DFT results

| compound | space group | case | measured | functional | remark | result |
|---|---|---|---|---|---|---|
| TiNbO4 | I-4m2 | +1.5% [100] uniaxial strain | - | MACE-MPA-0 (machine-learned potential) | - | elastic strain energy 1.018 meV per atom; uniaxial stress σ (positive in tension) 1.834 GPa |
| LiBeAs | P4/nmm | (110) biaxial strain, ε = +2.25% | unstrained LiBeAs (P4/nmm): volume = 14.57 Å³/atom (diffraction) | SevenNet-0 (machine-learned potential) | - | cell volume per atom 14.7 Å³/atom |
| CoNi3Cu8 | Pm-3m | - | - | GGA-PBE | - | electronic DOS in a window of about ±0.4 eV centered on the Fermi energy 0.877 states/eV per atom; spin polarization near EF -24.76 %; maximum site-projected spin moment 1.628 μ_B |
| Li16Sb2N8O | R-3 | - | - | SevenNet-l3i5 (machine-learned potential) | - | formation energy per atom -0.61 eV atom⁻¹ |
| GdNi2Si3 | P6/mmm | - | - | PET-OMat-S (machine-learned potential) | - | minimum optical phonon frequency ω_min at the Γ point (imaginary modes negative) 120.2 cm^-1 |
| CsCl-type CsAu | - | - | - | GGA-PBEsol | - | calculated minimum direct band gap 1.752 eV |
| ZrNbN2 | P4/mmm | -1% [110] uniaxial strain | - | PET-OMat-S (machine-learned potential) | - | minimum optical phonon frequency ω_min at the Γ point (imaginary modes negative) -39.82 cm^-1 |
| CrMn3O8 | C2/m | - | - | MACE-MPA-0 (machine-learned potential) | without LO-TO splitting | top zone-centre optical mode 630 cm^-1 |
| ordered InSe0.75S0.25 | P3m1 | - | - | r²SCAN+D4 | - | hole conductivity effective mass (directional harmonic mean) 0.214 m₀ |
| ScSbSeTe2 | - | 2D form | - | GGA-PBEsol | without LO-TO splitting | top zone-centre optical mode 246 cm^-1 |
| NiSO4 | Cmcm | - | volume = 10.68 Å³/atom (diffraction) | PET-OMat-S (machine-learned potential) | - | cell volume per atom 11.1 Å³/atom |
| VNbO4 | Cmmm | - | - | HSE | - | calculated band gap 0.00 eV |
| InGa4AlN6 | P3m1 | - | - | r²SCAN | - | calculated minimum direct band gap 1.352 eV |
| V3Mn2CoC | Fd-3m | - | - | GGA-PBE | - | maximum site-projected spin moment 1.850 μ_B |
| HInO2 | Pmn2_1 | - | - | r²SCAN | - | minimum optical phonon frequency ω_min at the Γ point (imaginary modes negative) 105.7 cm^-1; ε∞ (isotropic average) 3.849; orientationally averaged refractive index in the long-wavelength limit 1.962 |
| alpha-WC | - | (0001) biaxial strain, ε = -1.5% | unstrained WC (hexagonal, P-6m2): a = 2.91, c = 2.84 Å; unstrained WC (α, hexagonal, P-6m2): density = 15.7 g/cm³ (293 K) | GGA-PBE | - | lattice parameter along the a axis 2.881 Å; unit-cell parameter c 2.865 Å; ρ 15.79 g/cm3; ⟨dNN⟩ 2.195 Å; minimum first-shell distance around C 2.195 Å; d_max from C to its first coordination shell 2.195 Å |
| Cu3Al4 | C2/m | - | - | GGA-PBEsol | - | cell volume per atom 14.7 Å³/atom |
| Lu2CdS4 thiospinel | - | (001) biaxial strain, ε = -1.6% | unstrained Lu2CdS4 (spinel, Fd-3m): density = 5.85 g/cm³ | r²SCAN | - | ρ 5.848 g/cm3; ⟨dNN⟩ 2.578 Å; minimum first-shell distance around Lu 2.667 Å; d_max from Lu to its first coordination shell 2.685 Å; strain perpendicular to the (001) plane 1.971 % |
| CuAgCl2 | P-4m2 | at 4 GPa | - | GGA-PBEsol | - | ΔV/V -8.733 % |
| vacancy-ordered double perovskite Cs2TeCl6 | - | (001) biaxial strain, ε = -2% | unstrained Cs2TeCl6 (Fm-3m): optical gap = 3.15 eV (powder, 300 K, UV-vis absorption) | GLLB-SC | - | calculated band gap 4.08 eV |
| KTl2Bi | Fm-3m | - | - | GGA-PBEsol | - | cell volume per atom 31.8 Å³/atom |
| Fe7Co | Im-3m | - | - | DFT-LDA | - | formation energy per atom 0.01 eV atom⁻¹ |
| WSSe | P-3m1 | +1.5% uniaxial strain along [11-20] | WSSe (Janus 2H-type monolayer, P3m1): highest zone-centre phonon = 423 cm⁻¹ (monolayer, 10 K, Raman) | PBE+D3(BJ) | without LO-TO splitting | top zone-centre optical mode 418 cm^-1 |
| PdNiIn | P4/nmm | - | - | r²SCAN | - | electronic DOS in a window of about ±0.2 eV centered on the Fermi energy 0.534 states/eV per atom |